Fe$_{4}$Ge$_{7}$V$_{4}$ (space group I4/mmm, tetragonal) by GGA-PBE → volume 14 Å³/atom
Ba2LaTaO6 (space group R-3), +1% biaxial strain in the (0001) plane by GGA-PBE → volume 17 Å³/atom
AlGaInN$_{3}$ (space group P3m1, trigonal), ε_[11$\bar{2}$0] = +3.6%, uniaxial by SevenNet-l3i5 (machine-learned potential) → volume 13 Å³/atom
FeLa$_{2}$RuSi$_{2}$ (space group P$\bar{4}$m2, tetragonal) by GGA-PBEsol → volume 20 Å³/atom
WS2 (space group P63/mmc), +0.75% uniaxial strain along [1-100] by PET-OMat-S+D3(BJ) (machine-learned potential) → volume 18 Å³/atom; vs expt.: unstrained WS2 (P63/mmc): volume = 17.68 Å³/atom (diffraction)
cubic GeMg$_{2}$ by DFT-LDA → volume 21 Å³/atom
AlLaO$_{4}$Pb (space group I4mm, tetragonal) by r2SCAN meta-GGA → volume 13 Å³/atom
Re$_{2}$Se$_{7}$TeW$_{2}$ (space group Pm, monoclinic) by r2SCAN+D3(BJ) → volume 21 Å³/atom